Compound	Space group	Case	expt.	Theory	Remark	Result
ordered BeMg0.5Cd0.5Se2	I-4, tetragonal	-	-	DFT-HSE06	-	volume 21.7 Å³/atom
chalcopyrite AgAlS2	-	uniaxial strain ε = +1% along [001]	unstrained AgAlS2 (I-42d): volume 20.80 Å³/atom (diffraction)	DFT-r2SCAN	-	volume 21.3 Å³/atom
hexagonal diamond Si	P63/mmc	-	-	SCC-DFTB (tight binding)	-	lowest optical phonon at the zone centre (negative if imaginary) 125.6 cm⁻¹
ordered IrSbSe0.75S0.25	R3, rhombohedral	-	-	DFT-HSE06	-	density 10.86 g/cm³; mean distance to the nearest neighbour 2.532 Å; lattice constant a 8.678 Å; lattice constant c 10.72 Å; mean distance from the Sb site to its 4 nearest neighbours 2.593 Å
ottemannite (Sn2S3)	-	uniaxial strain ε = +1.5% along [010]	-	PBEsol0	-	computed smallest direct gap 1.962 eV; energy relative to the unstrained cell 1.248 meV/atom; uniaxial stress, positive in tension 1.140 GPa
Hf2SnSe5Te	Cm, monoclinic	-	-	r2SCAN+D3(BJ)	-	volume 27.1 Å³/atom
Ca2CdBi2	Cmc21	on the lattice of Sr2CdBi2	-	DFT-PBEsol	-	mean distance to the nearest neighbour 3.118 Å; mean distance from the Ca site to its first shell of neighbours 3.616 Å
CaCdLaAg	P4mm	-	-	DFT-HSE06	-	lowest optical phonon at the zone centre (negative if imaginary) 66.85 cm⁻¹
Zn3Ga2Se6	R3, rhombohedral	uniaxial strain ε = -1% along [0001]	-	DFT-PBEsol	-	lowest optical phonon at the zone centre (negative if imaginary) 51.26 cm⁻¹
AgHI2	I4/mcm, tetragonal	-	-	DFT-r2SCAN	-	lowest optical phonon at the zone centre (negative if imaginary) -51.20 cm⁻¹; mean electronic relative permittivity 5.952; long-wavelength refractive index (mean over directions) 2.440
CsRbLi2SnSe4	P2, monoclinic	-	-	DFT-PBEsol	-	mean electron mass 0.32 m_e
AlInGa4P2Sb4	Cm, monoclinic	-	-	r2SCAN-L	doubtful: it includes the strain energy of another functional's geometry	energy of mixing from InGa2PSb2 and AlGa2PSb2 in the P3m1 structure 1.469 meV/atom
SnS	I4/m, tetragonal	-	SnS (orthorhombic, Pnma): band gap 1.07 eV (ceramic)	DFT-HSE06	-	computed band gap 1.16 eV
MgAg2Al2	C2/m, monoclinic	-	-	DFT-PBEsol	without LO-TO splitting	top optical phonon 341 cm-1
Ta2NbN3	Ima2, orthorhombic	-	-	PET-OMat-S (machine-learned potential)	-	volume 11.6 Å³/atom
Sn4SeS5	Pm	-	-	DFT (LDA)	-	energy of formation -0.46 eV/atom
Mg2AlTaO6	Fm-3m	-	-	GW (G0W0@r2SCAN)	-	computed smallest direct gap 3.352 eV
AcScTeO6	P312	+1% uniaxial strain along [0001]	-	DFT-HSE06	-	mean transverse strain -0.241 %
LiAuF4	I4/mcm, tetragonal	-	LiAuF4 (C2/c): volume 12.22 Å³/atom (diffraction)	r2SCAN+D3(BJ)	-	volume 12.0 Å³/atom
ordered Ga0.5Al0.5N	P4/nmm, tetragonal	-	-	rVV10	-	volume 9.3 Å³/atom
HfZrO	P3m1, trigonal	-	-	DFT-HSE06	without LO-TO splitting	top optical phonon 423 cm-1
MgLu2SiO6	I4/m, tetragonal	-	-	DFT-r2SCAN	doubtful	hole mass (harmonic mean over directions) 2.129 m_e
LiZrPdIn	F-43m	-	-	PBEsol on HSE06 bands with spin–orbit coupling	-	electron mobility at 300 K (mean over directions) 103.2 cm²/(V s); hole mobility at 300 K (mean over directions) 111.5 cm²/(V s)
ZnAl2Se4	I-42m, tetragonal	ε_biax = -1% in the (110) plane	unstrained ZnAl2Se4 (I-4): band gap 3.52 eV (13 K, optical energy gap)	DFT-r2SCAN	-	computed smallest direct gap 2.638 eV